Simulation summary

* AlSc2In [Pmmm]: DFT-HSE06 transverse speed of sound in a polycrystal 3.417 km/s, elastic Debye temperature 408.7 K
* In$_3$Te$_4$ [R$\bar{3}$m], +0.75% uniaxial strain parallel to [1$\bar{1}$00]: BEEF-vdW volume 33.6 Å³/atom
* Ta$_2$Pd [P4/nmm], shear strain of +0.75% between the [001] and [100] directions: DFT-PBEsol (remark: without LO-TO splitting) highest zone-center phonon 191 cm-1
* Al$_4$BAs$_3$Sb$_2$ [R3m]: DFT-HSE06 calculated band gap 0.00 eV
* RbNaTeCl$_6$ [P312], -1.2% uniaxial strain parallel to [1$\bar{1}$00]: DFT-PBEsol (remark: without LO-TO splitting) highest zone-center phonon 276 cm-1
* CuAl$_7$ [Fmmm]: DFT-PBEsol resistivity at 300 K 5.4 μΩ cm
* BaAg$_2$Sn$_2$ [I4/mmm]: PBEsol+D3(BJ) volume 24.8 Å³/atom [observed: volume = 26.26 Å³/atom (diffraction)]
* Ta$_2$CrFe [Fm$\bar{3}$m], under biaxial strain of +1% in the (001) plane: TM volume 14.4 Å³/atom
* Cu$_2$Al$_2$Te$_3$Se [C2]: DFT (LDA) electron effective mass 0.12 m_e
* V$_4$C [I4$_1$/amd]: PET-OMat-S (machine-learned potential) bulk modulus 218 GPa
* Mg$_3$Hf$_2$TiIr$_3$Al$_3$ [Imm2]: DFT-PBEsol calculated band gap 1.06 eV
* CaTi$_2$Ir$_2$ [I4/mmm]: optB88-vdW formation energy -0.81 eV/atom
* MgZn3Se2Te2 [Pm]: DFT-HSE06 (remark: without LO-TO splitting) highest zone-center phonon 278 cm-1
* Sn$_2$GeSi [Pmm2]: DFT-PBEsol volume 27.7 Å³/atom
* SrRh$_2$As$_2$ [I4/mmm]: OFR2 volume 19.5 Å³/atom
* zinc telluride [P6$_3$mc], at p = 4 GPa: RS-DDH calculated smallest direct gap 2.469 eV [observed: ZnTe (F-43m) at ambient pressure: band gap = 2.39 eV (2 K)]